DFT results

Experiment gives ZnO (P63mc) a thermal conductivity of 60 W/(m K) (300 K), a thermal conductivity of 60 W/(m K) (wurtzite, in the basal plane) and a thermal conductivity of 54 W/(m K) (single crystal, along c, 300 K). Within PET-MAD-S 1.6 (machine-learned potential), zinc oxide is found to have a mean phonon thermal conductivity κph at a temperature of 300 K of 53.07 W/(m·K), a lattice thermal conductivity perpendicular to the c axis at room temperature of 49.77 W/(m·K), a κph ∥ c at room temperature of 59.67 W/(m·K) and an isotropic average of the lattice thermal conductivity tensor at room temperature in the absence of isotopic disorder of 59.45 W/(m·K).
Within r2SCAN, Ir₆TaZr in P4/mmm is found to have a mean density of states in a window of roughly ±0.2 eV centred on EF of 0.443 states/eV per atom.